DFT results

Ge substituting for Al in AgAlSe2O8 (C2/m) (1 in 4) was studied in DFT-r2SCAN, where its lattice constant a equals 8.133 Å, its lattice constant b equals 5.362 Å, its lattice constant c equals 7.252 Å, its mean distance from the doped site to its 6 nearest neighbours equals 1.932 Å and its change in volume per atom equals 1.522 %. A fluorine atom occupying an oxygen lattice site in nickel orthosilicate (Fd-3m, no. 227) (1 out of 16) was studied in DFT-PBEsol, where its calculated gap between filled and empty levels equals 0.068 eV. CoNiCu3 intermetallic (Cm, no. 8) was studied in EAM (force field), where its shear modulus (Hill average) equals 63.15 GPa, its Young's modulus (Hill average) equals 163.8 GPa, its elastic constant C11 equals 246.1 GPa, its elastic constant C12 equals 94.01 GPa, its elastic constant C13 equals 69.22 GPa and its elastic constant C33 equals 254.8 GPa. Within DFT-PBEsol, Ag3Ga2 intermetallic (R-3, no. 148) is found to have a bulk modulus of 91 GPa. Within BEEF-vdW, an aluminum atom occupying a nickel lattice site in Ti3Ni intermetallic (Imm2, no. 44) (with 11.1% aluminum) is found to have a density of states within about 0.4 eV of the Fermi level of 1.220 states/eV per atom. A two-dimensional (2D) nanosheet of hafnium titanium selenide Hf2TiSe6 was studied in TASK, where its calculated widest gap near the Fermi level equals 0.855 eV and its calculated gap between filled and empty levels equals 0.855 eV. Within DFT-r2SCAN, a neutral aluminum-site vacancy (site 3 of 4) in indium gallium aluminum nitride In3GaAl4N8 (Pm, no. 6) (supercell of 32 atoms) is found to have a net spin moment of the cell of 3 μB and a largest spin moment on one atom of 0.560 μB. Experiment gives Bi2TeO5 (Aem2) a band gap of 3.21 eV. Within HSE06+D3(BJ), smirnite (Bi2TeO5) is found to have a calculated widest gap near the Fermi level of 3.193 eV and a calculated gap between filled and empty levels of 3.193 eV. Within DFT-r2SCAN, a two-dimensional (2D) nanosheet of antimony phosphide (P-1, no. 2) (layer count 4) (remark: doubtful) is found to have a work function of 4.54 eV. A two-dimensional (2D) nanosheet of VPt2SSe5 (Cm, no. 8) (1L) was studied in HSE06+D3(BJ) (remark: doubtful: this k-mesh is coarse for a metal), where its electron affinity equals 4.78 eV. Within DFT-HSE06, a neutral selenium antisite on the tellurium site (site 1 of 3) in Hg6SSe2Te3 (P1, no. 1) (supercell of 36 atoms) is found to have a calculated gap between filled and empty levels of 0.000 eV. A selenium atom occupying a boron lattice site in tungsten iron boride W2FeB2 (P4/mbm, no. 127) (1 out of 12) was studied in vdW-DF-cx, where its density of states within about 0.4 eV of the Fermi level equals 0.583 states/eV per atom, its spin polarisation near the Fermi level equals -25.19 %, its net spin moment of the cell equals 8.746 μB and its largest spin moment on one atom equals 1.630 μB. A neutral W vacancy (8-fold site) in TaW2Mo4 (I4mm) (35-atom cell) was studied in DFT-HSE06, where its density of states within about 0.4 eV of the Fermi level equals 0.460 states/eV per atom. Within DFT (LDA), the (010) surface of MgZn3SeTe3 (Cm) (4.3 Å film) is found to have an ionization potential of 5.98 eV. Within DFT-r2SCAN, a neutral scandium-site vacancy in ScNi4Cu intermetallic (F-43m, no. 216) (24-site supercell, all Δμ = 0 relative to the elemental phases) is found to have a formation energy of 4.97 eV. Experimentally, WO3 (phase not stated) has a Debye temperature of 380 K (1 to 55 K, calorimetric, heat capacity). alpha-tungsten trioxide (P4/nmm, no. 129) was studied in DFT-PBEsol, where its elastic constant C44 equals 59.92 GPa, its Poisson's ratio (Hill average) equals 0.272, its longitudinal speed of sound in a polycrystal equals 6.768 km/s, its transverse speed of sound in a polycrystal equals 3.788 km/s and its elastic Debye temperature equals 521.6 K. Within BEEF-vdW, a silicon atom occupying an aluminum lattice site in L21 MnCu2Al (with 12.5% silicon) is found to have a density of states within about 0.4 eV of the Fermi level of 0.363 states/eV per atom, a spin polarisation near the Fermi level of -14.83 %, a net spin moment of the cell of 28.61 μB and a largest spin moment on one atom of 3.531 μB. Within DFT (LDA), a neutral Tl vacancy in TlHSnF6 (P1) (36-atom cell, from the pure elements) (remark: doubtful: it includes the strain energy of another functional's geometry) is found to have a formation energy of 3.98 eV. A neutral C interstitial in Bi4As3 (R-3m) (28-atom cell) was studied in DFT-PBEsol, where its density of states within about 0.4 eV of the Fermi level equals 0.471 states/eV per atom. Within optB88-vdW, the (100) surface plane of hafnium selenide Hf4Se (I-42d, no. 122) (t_film = 8.2 Å) (remark: doubtful: it includes the strain energy of another functional's geometry) is found to have a surface energy of 1.47 J/m2. As measured, Na2ThF6 (P321) has a = 5.99, c = 3.84 Å (β2-Na2ThF6 type). Within DFT-HSE06, β-Na2ThF6 is found to have a lattice constant a of 6.015 Å, a lattice constant c of 3.841 Å, a density of 5.407 g/cm³, a mean distance to the nearest neighbour of 2.294 Å and a shortest distance between two atoms of 2.257 Å. the ordered Cd0.8Zn0.2S (100) surface (Imm2, no. 44) (t_film = 6.1 Å) was studied in DFT-r2SCAN, where its electron affinity equals 3.87 eV. A neutral tin-site vacancy (site 2 of 3) in HfSn3S4Se4 (P3m1, no. 156) (36-site supercell, all Δμ = 0 relative to the elemental phases) was studied in DFT (LDA) (remark: doubtful: it includes the strain energy of another functional's geometry), where its formation energy equals 3.08 eV. The neutral cadmium self-interstitial in cadmium mercury zinc selenide CdHgZn2Se4 (P-42m, no. 111) (supercell of 32 atoms) was studied in DFT-HSE06, where its calculated widest gap near the Fermi level equals 1.042 eV and its calculated gap between filled and empty levels equals 1.042 eV.